| Crystal | Space group | System | Method | Remark | Result | lab value |
|---|---|---|---|---|---|---|
| AlB2-type NbB2 | P6/mmm | Ba substituting for Nb, 1 in 8 | PET-OMAD-S (machine-learned potential) | - | ΔE_sub 6.9 eV | - |
| TaPt3TeSe7 | #6 | 2D slab, 2-layer | vdW-DF3-opt2 | - | mean density of states in a window of roughly ±0.2 eV centred on EF 0.397 states/eV per atom | - |
| gadolinium aluminum fluoride GdAlF6 | #225 | - | HSE06 | - | maximum site-projected spin moment 6.839 Bohr magnetons | - |
| Sn4S5SeTe2 | Pm | - | N12 | - | mean density of states in a window of roughly ±0.4 eV centred on EF 0.234 states/eV per atom | - |
| ScTiHf2Pd12 intermetallic | #139 | - | SevenNet-0 (machine-learned potential) | - | ΔEf -0.8 eV per atom | - |
| SrAuAs | I41md | - | BEEF-vdW | - | mean density of states in a window of roughly ±0.2 eV centred on EF 0.242 states/eV per atom | - |
| TiNb2Mo5 | I4/mmm | - | HSE06 | - | ΔEf -0.1 eV per atom | - |
| MgSc2Sn2 intermetallic | #127 | neutral Sc-on-Sn antisite, 30-atom supercell, elemental reference states | TPSS | doubtful: it includes the strain energy of another functional's geometry | defect formation energy 2.3 eV | - |
| Sc2PtSn | P4/mmm | - | PET-OMAD-S (machine-learned potential) | - | C44 38.55 GPa; νH 0.350; longitudinal wave speed cL in a polycrystal 3.898 km/s; polycrystalline shear wave velocity 1.871 km/s; θD from the mean sound velocity 232.0 K | - |
| HgP2 | Pna21 | - | HSE06 | - | ΔEf 0.0 eV per atom | - |
| Ti3In intermetallic | #59 | - | PBEsol | - | volume per atom 18 Å^3/atom | - |
| hafnium aluminum carbide HfAlC2 | #123 | - | PBEsol | - | mean density of states in a window of roughly ±0.2 eV centred on EF 0.601 states/eV per atom; Fermi-surface average of vF 4.382 10⁵ m/s; Hill-averaged shear modulus GH 113.0 GPa; isotropic Young's modulus in the Voigt–Reuss–Hill (VRH) scheme 286.9 GPa; C11 384.5 GPa; C12 144.8 GPa | - |
| Na3InP2O8 | C2/m | Si substituting for P, 1 in 8 | r2SCAN0 | - | calculated energy of the lowest unoccupied state relative to the highest occupied state 3.557 eV; total spin magnetic moment of the cell 1 Bohr magnetons; maximum site-projected spin moment 0.737 Bohr magnetons | - |
| Bi2Si2O7(110) surface | #12 | 11.1 Å thick | HSE06 | - | surface energy γ 0.5 J/m2 | - |
| Cs2GeCl5Br | #107 | - | MS1 | - | calculated bandgap energy 2.5 eV | - |
| barite-type CrBaO4 | - | vanadium on the Cr site, site fraction 1/8 | HSE06 | - | ΔE_sub -0.9 eV | - |
| Sn4GeTe5 | R-3m | (11-20) surface, 4.4 Å film | r²SCAN | - | electron affinity (EA) 3.8 eV | - |
| Mg4La2PdAu intermetallic | #38 | Pt on the Au site, site fraction 1/4 | HSE06 | - | mean density of states in a window of roughly ±0.4 eV centred on EF 0.479 states/eV per atom | - |
| titanium niobium germanide Ti3Nb3Ge4 | #5 | Sb on the Ge site (site 2 of 3), site fraction 1/12 | r2SCAN+SOC | doubtful: it includes the strain energy of another functional's geometry | ΔE_sub 1.3 eV | - |
| calcium magnesium phosphide CaMgP | #139 | (100) slab, 10.2 Å thick | HSE06 | doubtful: it includes the strain energy of another functional's geometry | surface energy γ 1.0 J/m2 | - |
| barium zinc indium germanide Ba3ZnInGe2 | #15 | - | PBEsol | - | volume per atom 31 Å^3/atom | - |
| Mg5AgSn4 intermetallic | #123 | neutral Mg-on-Sn antisite (site 1 of 2), 40-atom supercell, elemental reference states | PBEsol | doubtful | defect formation energy 0.1 eV | - |
| cobalt silicide Co3Si | #63 | - | PBEsol | - | volume per atom 10 Å^3/atom | - |
| beryllium zinc telluride BeZnTe2 | #8 | (010) slab, 8.2 Å thick | HSE06 | - | surface energy γ 0.3 J/m2 | - |
| InGaSe2 | Pmma | sheet, 2 layers | rVV10 | - | electron band mass 0.14 mₑ | - |
| BaCaHgBi2 intermetallic | #36 | (010) slab, 9.3 Å thick | HSE06 | - | ionization potential (IP) 2.3 eV | - |
| MgCu3Zn2 | P63/mmc | (10-10) surface, 7.2 Å film | HSE03 | - | work function 4.3 eV | - |
| zeta-V4C3(11-20) surface | - | 7.2 Å thick | SevenNet-0 (machine-learned potential) | - | surface energy γ 3.0 J/m2 | - |
| BaMoO4 | C2/c | Si substituting for Mo, 1 in 4 | HSE06 | - | calculated widest DOS gap near the Fermi level EF 3.026 eV; calculated energy of the lowest unoccupied state relative to the highest occupied state 2.074 eV; total spin magnetic moment of the cell 2 Bohr magnetons; maximum site-projected spin moment 0.484 Bohr magnetons | undoped BaMoO4 (I41/a): band gap = 4.43 eV (Urbach fit of absorption edge) |
| silver manganese titanium sulfide AgMnTiS4 | #74 | Cu on the Ag site, site fraction 1/4 | LDA | - | mean density of states in a window of roughly ±0.4 eV centred on EF 0.558 states/eV per atom; total spin magnetic moment of the cell 0.005 Bohr magnetons; maximum site-projected spin moment 2.716 Bohr magnetons | - |
| Ca2PdAl3 intermetallic | #166 | Ge on the Al site, site fraction 1/12 | HSE06 | - | mean density of states in a window of roughly ±0.4 eV centred on EF 0.383 states/eV per atom | - |
| AgCu2Zn3 intermetallic | #123 | neutral Cu vacancy, simulation box of 24 atoms | r²SCAN | - | mean radial shift ⟨Δr⟩ of the defect's first neighbours (negative if inward) -0.051 angstrom; max. displacement of host atoms 0.102 angstrom | - |